With DFT (r2SCAN), we obtain for MnNiSn (space group P63/mmc, hexagonal) (in the MnNiGe lattice) a density of electronic states g(E) within roughly 0.2 eV on either side of the Fermi level of 0.625 states/eV per atom, a spin polarisation of the electronic states near the Fermi level of -59.52 % and a largest local magnetic moment (spin contribution) of 3.534 μ_B.
With HSE03, we obtain for BaNiPb2 (space group Cmcm) (+1% uniaxial strain along [100], other dimensions held) a density of electronic states g(E) within roughly 0.2 eV on either side of the Fermi level of 0.552 states/eV per atom, an elastic strain energy of 0.633 meV atom⁻¹ and a uniaxial stress (tension positive) of 0.677 GPa.
Calculations on UPt2Si2 (space group P4/nmm) with PBEsol+SOC yield a density of electronic states g(E) within roughly 0.2 eV on either side of the Fermi level of 1.504 states/eV per atom, a largest local magnetic moment (spin contribution) of 1.506 μ_B and a maximum absolute local orbital moment of 2.401 μ_B. Experimentally, UPt2Si2 (P4/nmm) has an ordered moment of 1.93 μB (tetragonal CaBe2Ge2-type, single crystal, for U, 2.3 K, unpolarized neutron diffraction).
With SOGGA, we obtain for Ta4VPd (space group Amm2, orthorhombic) (uniaxial strain ∥ [100]: +3%) a density of electronic states g(E) within roughly 0.2 eV on either side of the Fermi level of 0.959 states/eV per atom, an elastic strain energy of 6.677 meV atom⁻¹ and a uniaxial stress (tension positive) of 4.300 GPa.
With v2-sregTM, we obtain for Ni2Ge (space group P63/mmc) (+0.8% uniaxial strain along [11-20]) a density of electronic states g(E) within roughly 0.2 eV on either side of the Fermi level of 0.605 states/eV per atom.
With DFT (r2SCAN), we obtain for Nb8Au (space group I4/mmm, tetragonal) (biaxial ε_∥ = -2%, (001) plane) a density of electronic states g(E) within roughly 0.2 eV on either side of the Fermi level of 0.849 states/eV per atom, an elastic strain energy of 12.13 meV atom⁻¹ and an avg. in-plane stress (+ = tension) of -5.435 GPa.
Calculations on Pt2Ni3Al5 (space group C2/m, monoclinic) with optB88-vdW yield a density of electronic states g(E) within roughly 0.2 eV on either side of the Fermi level of 0.381 states/eV per atom.
Calculations on Co4Pd5 (space group I4/mmm, tetragonal) with SOGGA yield a density of electronic states g(E) within roughly 0.2 eV on either side of the Fermi level of 0.868 states/eV per atom, a spin polarisation of the electronic states near the Fermi level of -52.83 % and a largest local magnetic moment (spin contribution) of 1.889 μ_B.
Calculations on Pt2Ge3Se5 (space group R-3m, rhombohedral) (under an applied pressure of 3 GPa) with DFT (r2SCAN) (remark: doubtful) yield a density of electronic states g(E) within roughly 0.2 eV on either side of the Fermi level of 0.392 states/eV per atom.
Calculations on Zr2GeSb3 (space group P-4m2, tetragonal) with TASK yield a density of electronic states g(E) within roughly 0.2 eV on either side of the Fermi level of 0.298 states/eV per atom.
With hybrid DFT (HSE06), we obtain for Sc3ZrPt2 (space group P4/mmm, tetragonal) a density of electronic states g(E) within roughly 0.2 eV on either side of the Fermi level of 0.653 states/eV per atom.
With DFT (r2SCAN), we obtain for CoIn4Cu5 (space group P3m1) (on the lattice of CoAg4Cu5) a density of electronic states g(E) within roughly 0.2 eV on either side of the Fermi level of 0.399 states/eV per atom and a largest local magnetic moment (spin contribution) of 1.653 μ_B.
Calculations on Zr2CuAs2 (space group P63/mmc, hexagonal) with DFT (LDA) yield a density of electronic states g(E) within roughly 0.2 eV on either side of the Fermi level of 0.501 states/eV per atom.
With DFT (r2SCAN), we obtain for Sr3Ga (space group P4/mmm, tetragonal) a density of electronic states g(E) within roughly 0.2 eV on either side of the Fermi level of 0.859 states/eV per atom and a mean Fermi velocity ⟨v_F⟩ of 3.704 10⁵ m/s.
Calculations on GaB2As2Sb (space group Imm2, orthorhombic) (biaxial ε_∥ = -0.5%, (100) plane) with DFT (r2SCAN) yield a density of electronic states g(E) within roughly 0.2 eV on either side of the Fermi level of 0.059 states/eV per atom, an elastic strain energy of 0.604 meV atom⁻¹ and an avg. in-plane stress (+ = tension) of -1.164 GPa.
Calculations on RhLiZnGa (space group Pm, monoclinic) with hybrid DFT (HSE06) yield a density of electronic states g(E) within roughly 0.2 eV on either side of the Fermi level of 0.209 states/eV per atom.
Calculations on Fe2Ga2Se5 (space group P-3m1, trigonal) (in the Fe2Ga2S5 lattice) with r2SCAN+rVV10 yield a density of electronic states g(E) within roughly 0.2 eV on either side of the Fermi level of 0.577 states/eV per atom, a spin polarisation of the electronic states near the Fermi level of -61.77 % and a largest local magnetic moment (spin contribution) of 3.325 μ_B.
Calculations on Ti2InN MAX phase with DFT (r2SCAN) yield a density of electronic states g(E) within roughly 0.2 eV on either side of the Fermi level of 0.536 states/eV per atom.
Calculations on Ba2SrTlO (space group P4/mmm) with HSEsol yield a density of electronic states g(E) within roughly 0.2 eV on either side of the Fermi level of 0.507 states/eV per atom, a G_H of 22.32 GPa, a Hill-averaged Young's modulus of 55.86 GPa, a C11 of 61.72 GPa, a C12 of 11.96 GPa and a C13 of 32.15 GPa.
With DFT (PBEsol), we obtain for In4Bi3Sb (space group I4mm, tetragonal) a density of electronic states g(E) within roughly 0.2 eV on either side of the Fermi level of 0.263 states/eV per atom.
With DFT (r2SCAN), we obtain for TiAg4Cu5 (space group P3m1, trigonal) (in the CoAg4Cu5 lattice) a density of electronic states g(E) within roughly 0.2 eV on either side of the Fermi level of 0.390 states/eV per atom.
Calculations on MnFe5Co2 (space group Pmmm, orthorhombic) (in the MnFe5Pd2 lattice) with vdW-DF2 yield a density of electronic states g(E) within roughly 0.2 eV on either side of the Fermi level of 0.880 states/eV per atom, a spin polarisation of the electronic states near the Fermi level of -42.67 % and a largest local magnetic moment (spin contribution) of 3.252 μ_B.
With optB88-vdW, we obtain for CrRuCo4Al2 (space group R-3m) a density of electronic states g(E) within roughly 0.2 eV on either side of the Fermi level of 0.690 states/eV per atom, a spin polarisation of the electronic states near the Fermi level of 50.52 % and a largest local magnetic moment (spin contribution) of 1.847 μ_B.
Calculations on manganese monoboride (space group Cmcm, orthorhombic) (biaxial ε_∥ = +1.6%, (010) plane) with DFT (PBEsol) yield a density of electronic states g(E) within roughly 0.2 eV on either side of the Fermi level of 0.577 states/eV per atom, a mean Fermi velocity ⟨v_F⟩ of 2.674 10⁵ m/s, a spin polarisation of the electronic states near the Fermi level of 12.75 %, a largest local magnetic moment (spin contribution) of 1.651 μ_B, an elastic strain energy of 6.798 meV atom⁻¹ and an avg. in-plane stress (+ = tension) of 8.427 GPa.
Calculations on TiBi2FeO6 (space group R-3, rhombohedral) with DFT (PBEsol) yield a density of electronic states g(E) within roughly 0.2 eV on either side of the Fermi level of 0.382 states/eV per atom, a spin polarisation of the electronic states near the Fermi level of -99.72 % and a largest local magnetic moment (spin contribution) of 3.572 μ_B.
With optB86b-vdW, we obtain for RuCu4Al2 (space group I4mm, tetragonal) a density of electronic states g(E) within roughly 0.2 eV on either side of the Fermi level of 0.756 states/eV per atom.
With DFT (LDA), we obtain for SbTeO (space group I4/mmm, tetragonal) a density of electronic states g(E) within roughly 0.2 eV on either side of the Fermi level of 0.231 states/eV per atom.
Calculations on TaW7 (space group P4/mmm, tetragonal) (+2% biaxial strain in (100), no Poisson relaxation) with LAK yield a density of electronic states g(E) within roughly 0.2 eV on either side of the Fermi level of 0.306 states/eV per atom.
With DFT (LDA), we obtain for Ta2N (space group P-31m) (+1.5% biaxial strain in the (0001) plane) a density of electronic states g(E) within roughly 0.2 eV on either side of the Fermi level of 0.354 states/eV per atom, an elastic strain energy of 8.589 meV atom⁻¹ and an avg. in-plane stress (+ = tension) of 7.315 GPa.
With optPBE-vdW, we obtain for ScRh2Ga4 (space group R-3m) a density of electronic states g(E) within roughly 0.2 eV on either side of the Fermi level of 0.542 states/eV per atom.
Calculations on Ag2CuAl4 (space group R3m) (-1% biaxial strain in the (0001) plane) with DFT (r2SCAN) (remark: doubtful) yield a density of electronic states g(E) within roughly 0.2 eV on either side of the Fermi level of 0.262 states/eV per atom.
Calculations on TaNb2Mo3 (space group P2/m, monoclinic) with DFT (r2SCAN) yield a density of electronic states g(E) within roughly 0.2 eV on either side of the Fermi level of 0.645 states/eV per atom.